Computed values

Calculations on Nb$_\text{Pt}$ in N$_2$Pt [Pa$\bar{3}$] (1 in every 8 substituted) with r2SCAN yield a lattice constant a of 4.863 angstrom, a ⟨d$_{NN}$⟩ (dopant site, 6-fold coordination) of 2.160 angstrom and a per-atom volume change ΔV/V$_0$ of 2.146 %.
With HISS, we obtain for Cl$_6$HgPt [C2/m] a calculated lowest direct bandgap of 3.220 eV and a hole effective mass (harmonic mean over directions) of 1.776 m₀.
With HSE06, we obtain for the Ba$_3$C$_3$N$_3$Rh (0001) surface [P6$_3$/m] (11.5-Å-thick slab) a calculated lowest direct bandgap of 0.479 eV.
Calculations on the (11-20) surface of SrZn3 [R-3m] (8.6 Å film) with PBEsol yield a density of states within about 0.2 eV of the Fermi energy of 0.497 states/eV per atom.
Calculations on the Bi$_2$MgNi$_2$Zr (110) surface [I$\bar{4}$2d] (6.6-Å-thick slab) with r2SCAN yield an E$_{vac}$ − E$_F$ of 3.97 eV.
With GFN1-xTB (tight binding), we obtain for Pt$_3$Se$_4$ [I4$_1$/amd] a density of states within about 0.4 eV of the Fermi energy of 0.467 states/eV per atom.
Calculations on Na3N [Pm-3m] with HSE06 yield a density of states within about 0.4 eV of the Fermi energy of 0.612 states/eV per atom.
With rMS-RPBEl, we obtain for the Ca$_5$Mg (110) surface [P4/mmm] (8.4-Å-thick slab) (remark: doubtful: it includes the strain energy of another functional's geometry) a surface energy σ of 0.47 J/m2.
With non-SCC DFTB+LJ (tight binding), we obtain for C [P6/mmm] a calculated E$_g$ of 0.00 eV. In experiments on C (diamond, Fd-3m), the band gap is 5.4 eV (298 K).
Calculations on the PdY$_3$ (100) surface [Pnma] (7.0-Å-thick slab) with mBEEF (remark: doubtful: it includes the strain energy of another functional's geometry) yield a surface energy σ of 1.16 J/m2.
With PBEsol, we obtain for the Al$_4$Ir$_3$Rh (100) surface [I4/mmm] (6.3-Å-thick slab) a surface energy σ of 2.21 J/m2.
With PET-OMAD-S (machine-learned potential), we obtain for AsTa [Cmcm] an enthalpy of formation of -0.53 eV atom⁻¹.
Calculations on Ta$_\text{V}$ in N$_3$Sr$_2$V [C2/c] (1 in every 4 substituted) with r2SCAN+D3(BJ)-ATM (remark: doubtful: it includes the strain energy of another functional's geometry) yield a ΔE$_{sub}$ of 0.16 eV.
Calculations on ScIn2AlN4 [Amm2] with vdW-DF3-opt1 yield a calculated largest eigenvalue gap in the neighborhood of the Fermi level of 1.226 eV and a calculated energy separation between the highest filled and lowest empty states of 1.226 eV.
With MACE-MPA-0 (machine-learned potential), we obtain for ErGeTi [P4/nmm] a cell volume per atom of 20.3 Å³/atom. Measurements on it find a volume of 20.07 Å³/atom (diffraction).
With PBEsol, we obtain for neutral N$_\text{C}$ in C$_2$Hf$_3$N [P$\bar{3}$m1] (supercell of 54 atoms) a density of states within about 0.4 eV of the Fermi energy of 0.174 states/eV per atom.
With HSE06, we obtain for Bi$_2$CaO$_6$ [P$\bar{3}$1m] a calculated largest eigenvalue gap in the neighborhood of the Fermi level of 2.813 eV and a calculated energy separation between the highest filled and lowest empty states of 2.813 eV.
With r2SCAN, we obtain for a thin (100)-oriented layer of Ir$_3$Ni (~8 Å thick) an E$_{vac}$ − E$_F$ of 5.48 eV.
Calculations on GdOs$_2$Si$_2$ [I4/mmm] with PBEsol yield a lattice constant a of 4.130 angstrom and a c lattice constant of 9.703 angstrom.
With r2SCAN, we obtain for neutral Ge$_\text{Mn}$ (site 3 of 3) in CuGe$_4$La$_2$Mn$_3$ [P$\bar{4}$m2] (supercell of 30 atoms) an average outward movement of the atoms coordinating the defect site of 0.072 angstrom and a greatest distance moved by any host atom of 0.083 angstrom.
Calculations on the ordered ScTa$_{0.5}$Nb$_{0.5}$Ge (001) surface [P$\bar{4}$m2] (7.4-Å-thick slab) with v2-sregTM yield an E$_{vac}$ − E$_F$ of 2.61 eV.
Calculations on Mo$_2$Se$_3$Te$_3$W [Cm] with r2SCAN+D3(BJ) yield a cell volume per atom of 23.1 Å³/atom.
Calculations on the Al$_2$Co$_2$Ti (11$\bar{2}$0) surface [R3m] (4.1-Å-thick slab) with r2SCAN yield a calculated E$_g$ of 0.00 eV.
Calculations on the Co$_2$Fe$_3$Ni (110) surface [P4mm] (5.2-Å-thick slab) with HSE06 (remark: doubtful: it includes the strain energy of another functional's geometry) yield a surface energy σ of 1.74 J/m2.
With LDA, we obtain for W substituting for Hf in ScHf2B6 [P-31m] (1 in 12) a density of states within about 0.4 eV of the Fermi energy of 0.138 states/eV per atom.
Calculations on neutral W$_\text{i}$ in C$_2$NbTa$_2$W [P3m1] (24-atom simulation cell, with respect to the elemental phases) with r2SCAN+rVV10 yield a formation energy E$_f$ of 8.82 eV.
Calculations on a 2D sheet of Pt$_2$S$_6$Zr [C2/m] (2 monolayers) with r2SCAN+D3(BJ) (remark: doubtful: the cells may differ in a second way, such as a distortion that only some of them made, so their differences needn't come from the stated change) yield an electron affinity χ of 4.99 eV.
Calculations on CuGaGeZr [P4/nmm] with HSE12 yield a density of states within about 0.4 eV of the Fermi energy of 0.375 states/eV per atom.
Calculations on Zr2TiAl [Fm-3m] with MACE-MPA-0 (machine-learned potential) yield a cell volume per atom of 19.5 Å³/atom.
With HSE06, we obtain for PbSSrTe [R3m] a lattice constant a of 4.456 angstrom, a c lattice constant of 22.02 angstrom, a calculated density of 5.981 g/cm3, a mean NN distance of 3.072 angstrom and an average distance from Te to its 6 nearest neighbors of 3.273 angstrom.
With HSE06, we obtain for W$_\text{Ti}$ in Al$_2$Cu$_2$NiPtTi$_2$ [P$\bar{4}$m2] (1 in every 8 substituted) (remark: doubtful: it includes the strain energy of another functional's geometry) a ΔE$_{sub}$ of 2.14 eV.
Calculations on Ge substituting for P in LaPO4 [P6222] (1 in 6) with DD-r2SCANH yield a total spin moment per cell of 1 μB and a largest local spin magnetic moment μ$_{spin}$ of 0.225 μB.